DFT results

[r2SCAN] SnTi2Sr3O9 [P-3m1, No. 164], ε_[11-20] = -2.4%, uniaxial (remark: without LO-TO splitting): ω_max(Γ) = 853 1/cm
[HSE06] AlCuPt2 [I4/mmm, No. 139]: mean atomic volume = 13.8 Å³ per atom
[r2SCAN-L] niobium diboride [R-3m, No. 166]: mean atomic volume = 10.6 Å³ per atom
[HSE06] Ir2CaSiGe [I4mm, No. 107], under biaxial strain of +1% in the (100) plane: lowest zone-center optical phonon frequency (negative if imaginary) = 124.6 1/cm
[optB88-vdW] AlWTi [Cmcm, No. 63], lattice fixed to that of VWAl: DOS near E_F (about ±0.2 eV) = 0.767 states/eV per atom
[PBEsol] ordered Cd0.5Hg0.5InF5 [P-1, No. 2]: total (electronic + ionic) dielectric constant = 9.1
[PBEsol+D3(BJ)] CuCsO2 [Cmcm, No. 63]: calculated direct gap E_g,dir = 1.028 eV
[HSE06] K2Li2SnTe4 [Fmm2]: calculated band gap = 1.76 eV
[BEEF-vdW] bismuth ferrite [R-3c, No. 167]: ΔH_f = -1.18 eV per atom
[PET-OMat-S (machine-learned potential)] PtMgPb3Te5 [R3m, No. 160]: elastic constant C44 = 23.42 GPa, ν_H = 0.355, polycrystalline longitudinal sound velocity = 2.844 km s⁻¹, polycrystalline shear wave velocity = 1.347 km s⁻¹, Θ_D (elastic) = 144.9 K
[r2SCAN] La2Pt4ZnAg3 [C222]: DOS near E_F (about ±0.2 eV) = 0.333 states/eV per atom
[PBEsol] CdSr2O3 [Immm, No. 71]: mean atomic volume = 15.4 Å³ per atom
[LDA] ZrTe2 [C2/m]: mean atomic volume = 28.1 Å³ per atom
[LDA] Cr2WNb [Fm-3m, No. 225]: elastic constant C44 = 79.42 GPa, ν_H = 0.328, polycrystalline longitudinal sound velocity = 5.993 km s⁻¹, polycrystalline shear wave velocity = 3.034 km s⁻¹, Θ_D (elastic) = 424.7 K
[evGW0@r2SCAN] ordered Cd0.25Hg0.5Zn0.25Te [P-4m2, No. 115], under biaxial strain of -2% in the (110) plane: calculated band gap = 0.75 eV
[r2SCAN] AlBP2 [P3m1, No. 156], under 5 GPa pressure: calculated band gap = 0.60 eV
[PBEsol] Zn2WTi3 [P4/mmm, No. 123]: phonon-limited basal-plane resistivity at room temperature = 28.27 μΩ-cm, phonon-limited electrical resistivity ρ_c at room temperature = 82.42 μΩ-cm, dimensionless electron–phonon coupling λ_el-ph = 0.400, electronic mean free path ℓ at room temperature = 3.817 nm
[HSE06] AlCu3 [I4/mmm, No. 139], lattice fixed to that of Co3Al: lowest zone-center optical phonon frequency (negative if imaginary) = 170.8 1/cm
[r2SCAN] tungsten digermanide [I4/mmm, No. 139], under uniaxial strain of +1.5% in the [100] direction, other dimensions fixed: calculated band gap = 0.00 eV
[PBEsol+DMFT] TiV2CN2 [Cm]: maximum PM-phase persistent d-shell moment = 0.229 Bohr magnetons, largest instantaneous d-shell magnetic moment = 1.723 Bohr magnetons, mass enhancement m*/m = 1.262
[HSE06] Nb2RuN [P-6m2]: DOS near E_F (about ±0.2 eV) = 0.799 states/eV per atom, average Fermi velocity = 3.236 10⁵ m/s
[r2SCAN+rVV10] ZnAu2Pd [I-4m2, No. 119]: DOS near E_F (about ±0.2 eV) = 0.235 states/eV per atom, average Fermi velocity = 11.40 10⁵ m/s
[HSE12s] LiTaPtCd [F-43m]: mean atomic volume = 15.7 Å³ per atom
[r2SCAN+D4] Sr4BiTe2Br [I4/mmm]: lowest zone-center optical phonon frequency (negative if imaginary) = 46.89 1/cm, average high-frequency dielectric constant = 5.959, long-wavelength refractive index n_∞ averaged over polarisation directions = 2.441
[LDA] GaSb4P2As3 [Imm2, No. 44]: mean atomic volume = 26.8 Å³ per atom
[PBEsol] V3InO6 [R3]: DOS near E_F (about ±0.2 eV) = 0.654 states/eV per atom, spin polarization near the Fermi level = 99.99 %, arithmetic mean of the Voigt and Reuss shear moduli = 63.39 GPa, Young's modulus E in the Hill approximation = 173.0 GPa, elastic constant C11 = 307.1 GPa, elastic constant C12 = 189.8 GPa
[r2SCAN] ordered Ba0.5Sr0.5Ga2 [F-43m, No. 216]: bulk resistivity at room temperature = 44.6 μΩ-cm
[PET-OMat-S (machine-learned potential)] Na2InGaH4 [Amm2], +1.6% uniaxial strain along [001]: total energy per atom referenced to zero strain = 0.406 meV/atom, applied uniaxial stress (σ > 0 for tension) = 0.477 GPa
[r2SCAN-L] CoCeGe3 [I4mm, No. 107], ε_[100] = -0.5%, uniaxial: calculated band gap = 0.00 eV; vs expt.: unstrained CoCeGe3 (I4mm): band gap 0 eV (a metal, no gap)
[PBEsol] Mg3SeO2 [Cmc21] (remark: doubtful: the cell and its end members may not have kept one structure): MgSe–MgO mixing energy (P63mc endmembers as reference) = 24.02 meV/atom
[PET-OMat-S (machine-learned potential)] wurtzite zinc selenide [P63mc, No. 186]: lattice thermal conductivity at room temperature, averaged over x, y and z = 14.14 W/m-K, κ_ph(300 K) perpendicular to the c axis = 13.91 W/m-K, phonon thermal conductivity along the c-axis at room temperature = 14.61 W/m-K, lattice thermal conductivity (κ_xx + κ_yy + κ_zz)/3 at room temperature with one isotope per element = 14.85 W/m-K; vs expt.: ZnSe (F-43m): thermal conductivity 0.2 W/(cm K), or 20 W/(m K) (300 K, n-type, approximate), thermal conductivity 19 W/(m K) (300 K, lattice part); ZnSe (sphalerite, F-43m): thermal conductivity 19 W/(m K)
[LDA] Sn2O3 [R-3], +2.4% biaxial strain in the (0001) plane, other dimensions held (remark: doubtful: it relaxed to a cell whose proportions differ from the given one's by over 8%; without LO-TO splitting): ω_max(Γ) = 589 1/cm